Simulation summary

SbNbO4 (P2_1/c, No. 14)
functional: DFT (r2SCAN)
E_f: -2.26 eV per atom

spinel LiTi2O4 (Fd-3m), -1.5% biaxial strain in the (001) plane
functional: MACE-MPA-0 (machine-learned potential)
mean atomic volume: 10.6 Å3/atom
experimental value: unstrained LiTi2O4 (Fd-3m): volume 10.55 Å³/atom (diffraction)

V3Mn3Sn2 (Pm, No. 6), P = 7.5 GPa
functional: DFT-LDA
remark: doubtful
computed bandgap energy: 0.00 eV

AgHg (Pm-3m, No. 221)
functional: PET-OMat-S (machine-learned potential)
mean atomic volume: 20.5 Å3/atom